Calculated properties

DFT (r2SCAN) run on Cs3NaMo2O8 (P-3m1) finished: lattice constant a = 6.338 Å, lattice constant c = 8.239 Å; vs experiment: a = 6.344, c = 8.219 Å (powder, 295 K, X-ray diffraction)
hybrid DFT (HSE06) run on ruthenium diboride, (110) surface slab, ~7 Å thick finished: theoretical band gap = 0.00 eV
DFT (PBEsol) run on CrCoP (Pnma), (010) surface, 5.2 Å film finished: work function = 4.75 eV
hybrid DFT (HSE06) run on BaPd2Ag4 (I4/mmm), (100) surface, 7.0 Å film finished: theoretical band gap = 0.00 eV
HSEsol run on rhombohedral HfZr2Ti4N7 (R3m, No. 160), Pb at the Ti position (site 1 of 4), doped with 8.33% lead finished: density of states within about 0.4 eV of the Fermi level = 0.235 states/eV per atom
PET-OMat-S (machine-learned potential) run on cubic Fe2CoGe (F-43m, No. 216) finished: shear modulus (Hill average) = 84.34 GPa, Young's modulus (Hill average) = 221.8 GPa, elastic constant C11 = 264.3 GPa, elastic constant C12 = 167.0 GPa, elastic constant C44 = 121.9 GPa, Poisson's ratio (Hill average) = 0.315
TM run on Zn3Se2Te (P3m1), neutral Se-on-Te antisite, 24-atom cell, from the pure elements (remark: doubtful: it includes the strain energy of another functional's geometry) finished: formation energy = -0.54 eV
DFT (PBEsol) run on orthorhombic Y3Cu2 (Cmmm, No. 65), (100) surface, 6.6-Å-thick slab finished: density of states within about 0.2 eV of the Fermi level = 1.395 states/eV per atom
DFT (r2SCAN) run on rock-salt HfC (Fm-3m), Pd substituting for Hf, 1 in 16 finished: substitution energy = 5.62 eV
PET-MAD-S 1.6 (machine-learned potential) run on trigonal La6Ag2Zn (P-3m1, No. 164) finished: formation energy = -0.15 eV/atom
r2SCAN+rVV10 run on monoclinic SrSnGeO5 (C2/c, No. 15), In at the Ge position, 1/4 substitution finished: net spin moment of the cell = 1 μB, largest spin moment on one atom = 0.252 μB
HISS+SOC run on La2ZnPtO6 (R-3), (11-20) surface, 5.7 Å film finished: theoretical smallest direct gap = 2.839 eV
DFT (PBEsol) run on tetragonal HfGeSe (P4/nmm, No. 129), (100) surface, 14.7-Å-thick slab finished: theoretical band gap = 0.00 eV
hybrid DFT (HSE06) run on orthorhombic Al2BAs3 (Imm2, No. 44), (100) surface, 11.2-Å-thick slab finished: theoretical smallest direct gap = 1.623 eV
hybrid DFT (HSE06) run on ScZr3N (Pm-3m), neutral Zr vacancy, 35-atom cell, from the pure elements (remark: doubtful: it includes the strain energy of another functional's geometry) finished: formation energy = 3.21 eV
DFT (LDA) run on Ni3CuAl2 (P4/mmm) finished: formation energy = -0.50 eV/atom
DFT (r2SCAN) run on orthorhombic NbCo2Ni2Ag (Imm2, No. 44) finished: density of states within about 0.4 eV of the Fermi level = 0.841 states/eV per atom, spin polarisation near the Fermi level = -38.14 %, largest spin moment on one atom = 1.562 μB
hybrid DFT (HSE06) run on monoclinic Ti4Nb3N7 (C2/m, No. 12), neutral vacancy on the N sublattice (site 4 of 4), relative to the pure elements, supercell of 42 atoms (remark: doubtful: it includes the strain energy of another functional's geometry) finished: formation energy = 2.23 eV
hybrid DFT (HSE06) run on ringwoodite (dimagnesium silicate), Mo at the Mg position, 1/16 substitution finished: substitution energy = 4.67 eV
DFT (LDA) run on orthorhombic Ca3VN3 (Cmcm, No. 63), (001) surface, 5.0-Å-thick slab finished: ionization energy = 2.57 eV
DFT (PBEsol) run on LiCd2InTe4 (I-42m), Si substituting for In, 1 in 4 (remark: doubtful: the moment doesn't fit the electron count, so bands are partly filled on this k-mesh) finished: net spin moment of the cell = 0.502 μB, largest spin moment on one atom = 0.082 μB
DFT (r2SCAN) run on monoclinic HfVSi2O7 (C2, No. 5), neutral vacancy on the O sublattice (site 2 of 4), 33 atoms per supercell finished: net spin moment of the cell = 9 μB, largest spin moment on one atom = 2.409 μB
DFT (r2SCAN) run on monoclinic InAl3AsSb3 (Pm, No. 6), neutral vacancy on the Sb sublattice (next to 2 Al and 2 In), 32 atoms per supercell finished: mean outward shift of the defect site's first shell of neighbours = -0.315 Å, largest shift of a host atom = 0.703 Å
PET-OMat-S (machine-learned potential) run on MgCuP (P-62m) finished: volume = 14.9 Å³/atom
hybrid DFT (HSE06) run on trigonal SrCa2N2 (P-3m1, No. 164), (11-20) surface, 7.9-Å-thick slab finished: mean distance to the nearest neighbour = 2.344 Å, distance between the film's outermost nuclei = 6.021 Å, shortest distance between two atoms = 2.268 Å
DFT (LDA) run on Au2HgSiSTe2Se (Cm) (remark: doubtful: it includes the strain energy of another functional's geometry) finished: energy of mixing from Au2HgSiSSe3 and Au2HgSiSTe3 in the Cm structure = 9.734 meV/atom
r2SCAN+rVV10 run on trigonal MnPt2O6 (P-31m, No. 162) finished: density = 8.927 g/cm³, mean distance to the nearest neighbour = 1.957 Å, lattice constant a = 5.274 Å, lattice constant c = 4.178 Å, mean distance from Pt to its 6 nearest neighbours = 2.023 Å
vdW-DF-C09 run on KPb2C2O6F (P63/mmc), sheet, 2 layers finished: theoretical smallest direct gap = 2.835 eV; vs experiment: bulk KPb2C2O6F (P63/mmc): band gap 3.9 eV (UV-vis absorption edge)
DFT (PBEsol) run on AgAlTe2 (I-42d), Mo substituting for Al, 1 in 8 finished: substitution energy = 3.20 eV
DFT (r2SCAN) run on rhombohedral Ru2IrCo4 (R3m, No. 160) finished: density of states within about 0.2 eV of the Fermi level = 0.959 states/eV per atom, spin polarisation near the Fermi level = -25.89 %, largest spin moment on one atom = 2.044 μB
EAM (force field) run on TiTaMo2 (P4mm), (110) surface, 6.7 Å film finished: surface energy = 1.93 J/m2
DFT (PBEsol) run on orthorhombic InGa3P2As2 (Pmm2, No. 25), neutral interstitial H atom, relative to the pure elements, supercell of 32 atoms finished: formation energy = 1.58 eV